DFT results

A (010) slab of C1 Hf2 N2 Ti1 (space group Imm2) (6.8 Å thick film) was studied in DFT-PBE, where its electron work function equals 2.8 eV.
Within DFT (r2SCAN), a (111) film of NiAs2 (about 10 Å thick) is found to have an electron work function of 4.9 eV.
Within DFT-PBE, the (010) surface of Ta3CN2 (space group Amm2) (9.2 Å film) is found to have an electron work function of 4.5 eV.
A (001) slab of vaesite (nickel disulphide) (11.0 Å thick film) was studied in DFT (LDA), where its electron work function equals 5.2 eV.
A (110) slab of Ge1 Si1 Ti1 (space group F222) (6.3 Å thick film) was studied in DFT (r2SCAN), where its electron work function equals 4.7 eV.
The (110) surface of B2 NiAl (space group Pm-3m) (4.0 Å film) was studied in DFT-PBEsol, where its electron work function equals 4.8 eV. As measured, it has a work function of 4.8 eV (single crystal, (110) face).
An I atom occupying a Te lattice site in a sheet of InTe (indium(II) telluride) (doped with 5.56% iodine) was studied in DFT-PBE (remark: doubtful), where its electron work function equals 4.0 eV.
Within DFT-PBE, a (110) slab of Cu1 Y1 (space group Pm$\bar{3}$m) (14.8 Å thick film) is found to have an electron work function of 3.2 eV.
A 2D sheet of Se8 Sn1 Ti3 was studied in DFT-PBEsol (remark: doubtful), where its electron work function equals 5.4 eV.
Within DFT-PBEsol, the (110) surface of CrZrN2 (space group P4/mmm) (4.4 Å film) is found to have an electron work function of 2.8 eV.
The (001) surface of VS (space group Pnma) (11.4 Å film) was studied in DFT-PBEsol, where its electron work function equals 4.5 eV.
A (100) slab of As2 La1 Ru2 (space group I4/mmm) (6.3 Å thick film) was studied in DFT (r2SCAN), where its electron work function equals 4.1 eV.
A (100) slab of Ba1 Cu1 F1 Sb1 (space group P4/nmm) (4.5 Å thick film) was studied in DFT-PBE, where its electron work function equals 3.8 eV.
The (11-20) surface of ZnSnN2 (space group P-6m2) (5.4 Å film) was studied in DFT-PBEsol, where its electron work function equals 4.7 eV. Measurements on ZnSnN2 (Pna21) find a work function of 4.04 eV (film, (001) face, UPS).
Within DFT-PBEsol, the (100) surface of Co2NiSi6 (space group I4/mmm) (3.8 Å film) is found to have an electron work function of 4.8 eV.
Within r²SCAN+rVV10, a (110) slab of C3 Hf2 Ti1 (space group I4/mmm) (9.1 Å thick film) is found to have an electron work function of 4.2 eV.
Within DFT-PBE, a (10$\bar{1}$0) slab of Al1 C1 Cr1 Ti1 (space group P$\bar{3}$m1) (12.8 Å thick film) (remark: doubtful) is found to have an electron work function of 3.7 eV.
A (010) slab of marcasite-type ruthenium diantimonide (10.0 Å thick film) was studied in DFT (r2SCAN), where its electron work function equals 4.7 eV.
The (100) surface of NbNi3 (space group Pmmn) (6.4 Å film) was studied in DFT (r2SCAN), where its electron work function equals 4.7 eV.
V substituting for Ti in a sheet of TiSe2 (1 in 12) was studied in DFT-PBE, where its electron work function equals 5.4 eV.
A (0001) slab of hexagonal close-packed nickel (10.0 Å thick film) was studied in DFT-PBEsol, where its electron work function equals 5.2 eV. In the lab, Ni (Fm-3m) shows a work function of 5.04 eV.
Within DFT (r2SCAN), a (110) slab of C2 Ta1 V1 (space group P4/mmm) (8.7 Å thick film) is found to have an electron work function of 3.8 eV.
Within PW91, a (111) slab of Au (gold) (space group Fm$\bar{3}$m) (11.8 Å thick film) is found to have an electron work function of 5.2 eV. In experiments on it, the work function is 5.31 eV (fcc, (111) face).
Within MS2, a (11$\bar{2}$0) slab of AlB2-type scandium diboride (7.8 Å thick film) is found to have an electron work function of 3.7 eV. As measured, the (11-20) surface of ScB2 (P6/mmm) has a work function of 5 eV (single crystal, (11-20) face, synchrotron X-ray photoemission).
A (111) slab of Al (aluminium) (approximately 12 Å thick, with In on the outermost Al sites) was studied in DFT (LDA), where its electron work function equals 4.0 eV.
A (100) slab of SrSi (strontium monosilicide) (approximately 9 Å thick) was studied in DFT-PBE, where its electron work function equals 3.2 eV.
Within DFT-PBE, a (10-10) film of TaW2 (about 8 Å thick ({211} on the underlying cubic axes), with Nb for the outermost W) is found to have an electron work function of 3.5 eV.
A (010) slab of ordered YSc$_{1.5}$Al$_{0.5}$N$_{3}$ (space group C2/m) (4.9 Å thick film) was studied in DFT (LDA), where its electron work function equals 2.7 eV.
Within DFT (r2SCAN), a (110) film of CoNiSi2 (about 9 Å thick ({110} on the underlying tetragonal axes), with Fe for the outermost Co) (remark: doubtful) is found to have an electron work function of 4.8 eV.
Within DFT-PBE, a Sn atom occupying a Sb lattice site (site 2 of 2) in a sheet of ordered BiSbSe$_{0.5}$S$_{0.5}$Te$_{2}$ (1 in every 4 substituted) (remark: doubtful) is found to have an electron work function of 5.6 eV.
A 2D sheet of Cl1 N1 Zn2 (space group R3m) (2-layer stack) was studied in PBE+D3(BJ) (remark: doubtful: the k-mesh, or the interpolation on it, may be too coarse), where its electron work function equals 3.7 eV.
Within DFT-PBE, a (010) slab of Mo2 Ta1 W2 (space group Fmm2) (4.5 Å thick film) is found to have an electron work function of 4.6 eV.